First-principles data

crystal & symmetry & system & theory & result & measured \\
\hline
α-MoNa$_2$O$_4$ & - & vanadium-on-Mo substitution, substituted fraction x = 1/8 & r2SCAN & lattice constant a 9.053 Å; average distance from the impurity site to the 4 nearest atoms 1.716 Å; relative variation of the volume per atom -0.459 % & - \\
beta-GaAlO3 & C2/m & - & PBE & lattice constant a 12.27 Å; lattice parameter b 3.023 Å; length of lattice vector c 5.761 Å; crystal density 4.622 g/cm³; mean nearest-neighbour (NN) spacing 1.820 Å; interaxial angle β in the conventional cell 103.4 deg & - \\
cubic perovskite ZrBaO$_3$ & - & - & PBEsol & lattice constant a 4.181 Å; crystal density 6.285 g/cm³; mean nearest-neighbour (NN) spacing 2.263 Å; average distance from Zr to its 6 nearest neighbors 2.090 Å & a = 4.185 Å (cubic), density = 6.26 g/cm³ (cubic, theoretical density) \\
In3GaTe2Se2 & Cm & - & PBE+D3(BJ) & lattice constant a 17.34 Å; lattice parameter b 4.108 Å; length of lattice vector c 7.132 Å; crystal density 5.484 g/cm³; mean nearest-neighbour (NN) spacing 2.656 Å; interaxial angle β in the conventional cell 99.45 deg & - \\
W$_2$S$_3$Se & R3m, rhombohedral & - & PBE+D3(BJ) & lattice constant a 3.188 Å; length of lattice vector c 36.76 Å & - \\
PbSnS$_2$ & P4/mmm, tetragonal & - & PBEsol & lattice constant a 4.116 Å; length of lattice vector c 5.815 Å; crystal density 6.574 g/cm³; mean nearest-neighbour (NN) spacing 2.908 Å; shortest interatomic distance 2.908 Å & PbSnS2 (teallite, Pnma): density = 6.48 g/cm³ (from X-ray cell) \\
Al$_2$Ru$_4$NbTi & P4/mmm, tetragonal & Ga-on-Al substitution (site 1 of 2), substituted fraction x = 1/8 & r2SCAN & lattice constant a 4.319 Å; length of lattice vector c 6.106 Å; average distance from the impurity site to the 8 nearest atoms 2.646 Å; relative variation of the volume per atom 0.054 % & - \\
HgNa$_2$O$_2$ & I4/mmm, tetragonal & - & PBE & lattice constant a 3.468 Å; length of lattice vector c 13.51 Å & a = 3.413, c = 13.3 Å (diffraction) \\
alpha-SnO & P4/nmm & - & r2SCAN+D3(BJ) & lattice constant a 3.799 Å; length of lattice vector c 4.765 Å & a = 3.802, c = 4.836 Å (tetragonal) \\
FeNi & P2/m, monoclinic & - & PBE & lattice constant a 4.392 Å; lattice parameter b 2.514 Å; length of lattice vector c 8.332 Å; crystal density 8.392 g/cm³; mean nearest-neighbour (NN) spacing 2.493 Å; interaxial angle β in the conventional cell 99.75 deg & FeNi (tetrataenite, P4/mmm): density = 8.28 g/cm³ \\
3C-SiC & F-43m & Al substituting for Si, 1 in 16 & PBEsol & lattice constant a 4.382 Å; average distance from the impurity site to the 4 nearest atoms 1.987 Å; relative variation of the volume per atom 1.023 % & - \\
MgP$_2$Mo$_2$O$_{10}$ & P1, triclinic & - & PBE & lattice constant a 5.346 Å; lattice parameter b 5.531 Å; length of lattice vector c 7.310 Å & - \\
Hg$_5$CdTe$_6$ & P1, triclinic & - & PBEsol & lattice constant a 4.526 Å; lattice parameter b 7.794 Å; length of lattice vector c 11.08 Å; crystal density 8.682 g/cm³; mean nearest-neighbour (NN) spacing 2.743 Å; average distance from Cd to its 4 nearest neighbors 2.865 Å & - \\
LaCa$_3$Si$_8$ & P$\bar{4}$m2, tetragonal & - & PBE & lattice constant a 4.348 Å; length of lattice vector c 13.45 Å & - \\
GaReBe$_4$ & F$\bar{4}$3m, cubic & - & PBEsol & lattice constant a 6.193 Å & - \\
YMg$_4$Ca & F$\bar{4}$3m, cubic & - & PBEsol & lattice constant a 8.575 Å & - \\